Compound, Symmetry, System, Functional, Atomic volume [Å³ per atom], expt.
AgAuAl2O4, "P-6m2, hexagonal", superlattice with a 1 + 1 repeat, PET-OMat-S (machine-learned potential), 11, -
LiTaN2, I-42d, -, PET-MAD-S 1.6 (machine-learned potential), 13, -
ordered InP0.25As0.75, "Pmm2, orthorhombic", -, HSE, 28, -
Mg4VSbAs6, "Cm, monoclinic", -, PET-OMAD-S (machine-learned potential), 26, -
ordered Sn0.75Ge0.25O2, "Pmmm, orthorhombic", -, r²SCAN, 11, -
Mg4ZnO5, R-3m, -1.6% biaxial strain in the (0001) plane, r²SCAN, 9, -
LaTiAlGe2, "I-4m2, tetragonal", -, GGA-PBEsol, 20, -
BaMg2InGa, "Fmm2, orthorhombic", -, GGA-PBEsol, 27, -
Li2Tl2STe3, C2, +0.5% biaxial strain in the (001) plane, HSE, 31, -
beta-GaS, -, -, PBEsol+D3, 21, volume 21.57 Å³/atom (diffraction)
ordered Hf2Zr0.5Ti0.5N2, "P2/m, monoclinic", -, r2SCAN+D3(BJ)-ATM, 13, -
TiSnO4, I-4m2, -, MACE-MPA-0 (machine-learned potential), 13, -
ZnSiN2, I-42d, +2.4% biaxial strain in the (001) plane, BEEF-vdW, 11, -
Cu2HgCl3I, "P1, triclinic", -, PET-OMAD-S (machine-learned potential), 26, -
CoRuPd4Al6, "I4/mmm, tetragonal", -, r2SCAN+rVV10, 13, -
ZnScZr2, "P4mm, tetragonal", -, r²SCAN, 21, -
Sc2VZnN, P4/mmm, -, N12, 15, -
MgLaSn, P63/mmc, -, HSE, 28, -
MgScCu4, "F-43m, cubic", +1% [111] uniaxial strain, OFR2, 14, -
Nb7Pt, "I4/mmm, tetragonal", -, MACE-MPA-0 (machine-learned potential), 18, -
La2NiIr, "Cm, monoclinic", -, r²SCAN, 28, -
In6N2P2SbAs, P1, -, HSE12s, 23, -
Ti2SnS6, "P-3m1, trigonal", -, r2SCAN+rVV10, 21, -
2H-Si0.5Ge0.5, -, under an applied pressure of 1.5 GPa, SevenNet-0 (machine-learned potential), 22, -
MoSi2-type Au2Al, "I4/mmm, tetragonal", under biaxial strain of +1% in the (001) plane, HSE, 17, -
CsOsF6, R-3m, -, MACE-MPA-0 (machine-learned potential), 21, -
chalcopyrite BeGeN2, -, under biaxial strain of -0.8% in the (100) plane, DFT-LDA, 9, -
In3Ga3PAs5, "Pmm2, orthorhombic", -, GGA-PBEsol, 25, -
RuSn, "Pm-3m, cubic", -, rSCAN, 16, -
Pb2ZnO2Cl2, "C2/m, monoclinic", -, rVV10, 21, -
Cd2SeTe, I-42d, at 2 GPa, MS1, 31, -
ordered CaS0.25Se0.75, "Cmmm, orthorhombic", under biaxial strain of -1.2% in the (001) plane, PET-OMAD-S (machine-learned potential), 24, -